SnCdCu2Se4 (I-42m), lattice parameters set to Cu2ZnSnSe4 values | PBEsol | calculated E_g 0.00 eV [experiment: unstrained SnCdCu2Se4 (tetragonal, I-42m): band gap 0.89 eV]
CaBi2SO3 (Cm) | PBEsol | calculated E_g 1.82 eV
AlRh2Ta (Fm-3m) | r2SCAN | formation enthalpy -0.74 eV atom⁻¹
InNaSe2 (R3m) | PBEsol | lowest Γ-point phonon frequency excluding acoustic modes (imaginary reported as negative) 92.48 1/cm | κ_l,avg (300 K) 1.790 W/m·K | phonon thermal conductivity perpendicular to the c-axis at 300 K 2.198 W/m·K | lattice thermal conductivity parallel to c (300 K) 0.975 W/m·K | mean κ_lat of the monoisotopic crystal at T = 300 K 1.797 W/m·K
TiZrHfSe6 (P312) | vdW-DF-C09 | atomic volume 23.4 Å3/atom
Ga4BNP4 (Cm) | r2SCAN | formation enthalpy -0.35 eV atom⁻¹
Ga6PSb5 (Pmm2) | mBEEF (remark: doubtful: it includes the strain energy of another functional's geometry) | formation enthalpy -0.21 eV atom⁻¹
TiNb2C3 (Immm) | LDA | N(E) within ~0.2 eV of E_F 0.336 states/eV per atom
ZrTaS3Te (P3m1) | rVV10 | Hill-averaged shear modulus G_H 19.94 GPa | Young's modulus (Voigt–Reuss–Hill average) 52.21 GPa | elastic stiffness constant C11 137.0 GPa | elastic stiffness constant C12 48.49 GPa | elastic stiffness constant C13 12.73 GPa | elastic stiffness constant C33 51.06 GPa
VTi2 (P-3m1) | PBEsol | atomic volume 15.2 Å3/atom
MnRuNiAl (F-43m), +1.5% uniaxial strain along [001] | PBEsol | magnetization M 0.99 μB/atom
Li2NaBrI2 (I4/mmm) | r2SCAN (remark: doubtful: the cell and its end members may not have kept one structure) | energy of mixing ΔE_mix (reference states: Na3BrI2 and Li3BrI2, both in space group I4/mmm) 3.953 meV atom⁻¹
BiPbF5 (C2/c) | PBEsol+D3(BJ) | effective mass of electrons 0.54 mₑ
full-Heusler GaMnCo2, uniaxial [111] strain of +4.5%, laterally clamped | MS-PBEl | calculated E_g 0.00 eV [experiment: unstrained GaMnCo2 (Fm-3m): band gap 0 eV (a metal, no gap)]
TiIn2ZnO6 (R3) | r²SCAN+D3(BJ) | mean electronic dielectric constant ε_∞ 4.845 | isotropically averaged refractive index n(λ → ∞) 2.201 | birefringence Δn (n_e − n_o) -0.111
SnIn2Rh2 (P-3m1), biaxially strained by -1.5% in the (0001) plane | HSE06 (remark: without LO-TO splitting) | highest Γ-point phonon frequency 212 1/cm